DFT results

Formula & Space group & Case & experimental value & Functional & Remark & V/N [Å3/atom] \\
\hline
Mg2SnS3 & P-3m1 & - & - & DFT (PBEsol) & - & 19.6 \\
AgSe2O5 & C2/c, no. 15 & - & - & r²SCAN+D4 & - & 15.1 \\
Ca2HfNbSb4 & P2/m, no. 10 & - & - & HSE06 hybrid DFT & - & 26.8 \\
Mg2GeO4 & Fd-3m, no. 227 & - & volume 10.01 Å³/atom (diffraction) & HSE06 hybrid DFT & - & 10.0 \\
NaGaPbO4 & I-4, no. 82 & - & - & DFT-LDA & doubtful: it relaxed to a cell whose proportions differ from the given one's by over 8% & 15.6 \\
CuAu-type NbIr & - & +0.8% biaxial strain in the (110) plane & unstrained NbIr (P4/mmm): volume 15.65 Å³/atom (diffraction) & N12 & - & 15.7 \\
Zn4OTe3 & P-43m, no. 215 & +3% biaxial strain in the (001) plane & - & optB88-vdW & - & 24.9 \\
Pd6AgAu3In2 & Cm & - & - & DFT (PBEsol) & - & 16.0 \\